Computed values

We ran SCAN on a two-dimensional structure of ordered GeS0.5Se0.25Te0.25 (remark: doubtful: it relaxed to a cell whose proportions differ from the given one's by over 8%) and found that its E_vac − E_CBM is 3.3 eV. When Bi3Pt2 in P63/mmc is calculated with PBE (remark: doubtful: it includes the strain energy of another functional's geometry), the formation energy is -0.2 eV per atom. We ran PBE+D3(BJ) on HfSSe in R3m (on the lattice of MoSSe) and found that its density of states within about 0.2 eV of the Fermi energy is 0.618 states/eV per atom and its average Fermi velocity is 3.080 10⁵ m/s. When In in Fm-3m is calculated with MACE-MPA-0 (machine-learned potential), the volume per atom is 27 Å^3/atom. In the lab, In (I4/mmm) shows a volume of 26.14 Å³/atom (diffraction).